DFT results

α-GeSe (Pnma) by BLYP (remark: it relaxed far from the starting structure) → cell parameter a 21.901 Å, b lattice parameter 3.899 Å, c 5.089 Å [measured: a = 10.842, b = 3.839, c = 4.395 Å (295 K, powder XRD, on the paper's own axes)]
indium(III) fluoride (R-3c) by r²SCANh → cell parameter a 5.331 Å, c 14.530 Å [measured: a = 5.419, c = 14.43 Å (VF3 type)]
Ag2In2GeSe6 (Cc) by BEEF-vdW → cell parameter a 13.138 Å, b lattice parameter 7.770 Å, c 13.064 Å, unit-cell angle β 109.24 deg [measured: a = 12.692, b = 7.492, c = 12.644 Å (on the paper's own axes)]
CoPt3 (Pm-3m) by GGA-PBE → cell parameter a 3.886 Å [measured: a = 3.831 Å (Cu3Au (L1_2) type, ordered at 700 C)]